At the PBE level, zinc blende cadmium telluride (F-43m) shows an atomic volume of 36 Å³ per atom. Measurements on it find a volume of 34.01 Å³/atom (diffraction).

According to vdW-DF2, 2H-tungsten disulfide (P63/mmc) has an atomic volume of 20 Å³ per atom. Experimentally, WS2 (P63/mmc) has a volume of 17.68 Å³/atom (diffraction).

At the PBEsol level, TiPdGe (P-62m) shows an atomic volume of 15 Å³ per atom. In experiments on TiPdGe (P-62m), the volume is 15.52 Å³/atom (293 K, diffraction).

According to r²SCAN+D3(BJ)-ATM, ordered NbAs0.5P0.5 (Imm2) has an atomic volume of 17 Å³ per atom.

According to PBE+D3(BJ), CdZn3SeSTe2 (Cm) has an atomic volume of 26 Å³ per atom.

At the PET-OMat-S+D3(BJ) (machine-learned potential) level, antimony trisulfide (C2/m) shows an atomic volume of 24 Å³ per atom. Experiment gives Sb2S3 (Pnma) a volume of 24.33 Å³/atom (225 K, diffraction).

At the r²SCAN+rVV10 level, As2SeS2 (Cm) shows an atomic volume of 22 Å³ per atom.

At the PET-OMAD-S (machine-learned potential) level, zinc-blende HgSe (F-43m) shows an atomic volume of 29 Å³ per atom. Experimentally, it has a volume of 27.98 Å³/atom (diffraction).